Calculated properties

formula; space group; functional; remark; result; measured
strontium gallium selenide SrGa₂Se₄; Cccm; HSEsol; -; "theoretical direct band gap 2.85 eV; ρ 4.92 g/cm^3; decomposition energy ΔE_d (compound minus competing phases) -61 meV/atom"; -
U₂O₂Se; P-3m1; HSE; -; theoretical band gap 0.2 eV; -
NiPtF6; P-31c; GGA-PBE; -; "maximum on-site magnetic moment 1.60 Bohr magnetons; saturation magnetisation μ_0M_s 0.24 T; magnetic energy difference ΔE = E_other − E_FM (lowest-energy other order) 4 meV per magnetic atom"; NiPtF6 (phase not stated): saturation moment per atom = 0.138 μB (4.2 K)
magnesium iron germanide MgFe₃Ge₂; P6/mmm; GGA-PBE; -; formation energy from the elements -0.1 eV per atom; -
TiMo2Al; Fm-3m; r²SCAN; -; "ρ 7.19 g/cm^3; decomposition energy ΔE_d (compound minus competing phases) 331 meV/atom; atomisation energy per atom 4.86 eV per atom; DOS at the Fermi level 1.43 per eV per atom"; -
BaTcBr6; R-3m; r2SCAN with spin-orbit coupling in second variation; -; "K (r2SCAN) 0.24 MJ/m³; E_MCA per magnetic atom from r2SCAN 0.365 meV; orbital contribution μ_L to the moment of the most magnetic atom in r²SCAN 0.016 Bohr magnetons"; -
Li2PdSb; F-43m; r²SCAN; -; volume 16 Å3/atom; -
rubidium thorium selenide RbTh₂Se₆; Immm; r²SCAN; -; "ρ 6.28 g/cm^3; DOS at the Fermi level 0.083 per eV per atom"; -
sodium iron chloride Na₂FeCl₄; Pbam; r²SCAN; -; net magnetic moment μ 0.0 μB/atom; -
strontium iron vanadium oxide Sr₂FeVO₆; Fm-3m; r²SCAN; -; "maximum on-site magnetic moment 3.84 Bohr magnetons; saturation magnetisation μ_0M_s 0.00 T; magnetic energy difference ΔE = E_other − E_FM (lowest-energy other order) -56 meV per magnetic atom"; -
CeSn4As5; R-3m; r²SCAN; the magnetic order is undecided; net magnetic moment μ 0.1 μB/atom; -
barium strontium iron oxide Ba₃Sr₂Fe₃O₁₂; P1; r2SCAN+U; -; net magnetic moment μ 0.0 μB/atom; -
EuRhGe; I41md; r²SCAN; -; "G 17.1 GPa; E 48.2 GPa"; -
UNSe; P4/nmm; GGA-PBE; -; "maximum on-site magnetic moment 0.92 Bohr magnetons; saturation magnetisation μ_0M_s 0.23 T; magnitude of the spin polarisation P at the Fermi energy 99 %; magnetic energy difference ΔE = E_other − E_FM (lowest-energy other order) 7 meV per magnetic atom"; -
blossite (V₂Cu₂O₇); -; r2SCAN+U; -; volume 13 Å3/atom; volume = 12.67 Å³/atom (diffraction)
CuCl2; P21/c; r2SCAN+D4; -; volume 20 Å3/atom; CuCl2 (C2/m): volume = 21.92 Å³/atom (diffraction)
ZnSnF6; R-3; r²SCAN; -; volume 13 Å3/atom; volume = 13.55 Å³/atom (diffraction)
Co₂As₂O₇; Cm; r2SCAN+U; -; "degree of spin polarisation of a current flowing in the best direction 0.0 %; max. AM spin splitting 0.00 eV; avg. altermagnetic splitting ΔE_avg 0.000 eV; altermagnetic (AM) stabilisation energy ΔE = min(E_non-AM) − min(E_AM) -1.6 meV per magnetic atom"; -
potassium gold sulfide K₃AuS₂; Ibam; r2SCAN+rVV10; -; net magnetic moment μ 0.0 μB/atom; -
lead selenide PbSe; Pm-3m; GGA-PBE; -; net magnetic moment μ 0.0 μB/atom; -
rubidium gold antimonide Rb₃Au₃Sb₂; R-3m; HSEsol; -; theoretical band gap 1.5 eV; -
KBi2CuS4; Cmc21; r2SCAN+D3; -; formation energy from the elements -0.7 eV per atom; -
CoSiF₈; P-43m; r2SCAN+U; -; formation energy from the elements -2.5 eV per atom; -
intermetallic TiV₂Al; Fm-3m; GGA-PBE; -; "maximum on-site magnetic moment 1.65 Bohr magnetons; saturation magnetisation μ_0M_s 0.00 T; magnitude of the spin polarisation P at the Fermi energy 0.0 %; magnetic energy difference ΔE = E_other − E_FM (lowest-energy other order) -135 meV per magnetic atom"; -